First-principles data

Task: estimate the LDA result for HfTa2TiSi4 (Pmmm) (at 10 GPa).
Answer: DOS within ~0.2 eV of EF 0.457 states/eV per atom

Q: What does PBE give for PtSi (P2_13)?
A: The DOS within ~0.2 eV of EF is 0.262 states/eV per atom.

Task: estimate the PBE0@PBE result for Y2Zr2O7 pyrochlore (-0.8% (001) biaxial strain).
Answer: calculated band gap 5.3 eV

Q: What does B3LYP give for HfTi3O8 (C2/m)?
A: The calculated band gap is 3.7 eV.

Task: estimate the PBEsol result for Yb (Fm-3m) (remark: doubtful).
Answer: cell parameter a 5.285 Å, mass density 7.785 g/cm³ and mean distance to the closest neighbouring atom 3.737 Å
Measurements on it find a = 5.48 Å (ccp, 298 K) and a density of 6.966 g/cm³ (β (fcc)).

Q: What does PET-OMAD-S+D3(BJ) (machine-learned potential) give for cubic BaTiO3 (uniaxially strained by +1% along [110])?
A: The volume per atom is 12 A^3/atom.
Experiment gives unstrained BaTiO3 (Pm-3m) a volume of 12.86 Å³/atom (diffraction).

Q: What does PBEsol give for AuSrH3 (Pm-3m) (remark: without LO-TO splitting)?
A: The highest Γ-point phonon frequency is 964 cm⁻¹.

Q: What does MACE-MPA-0 (machine-learned potential) give for HfWV2S8 (P2/m)?
A: The bulk elastic modulus is 61 GPa.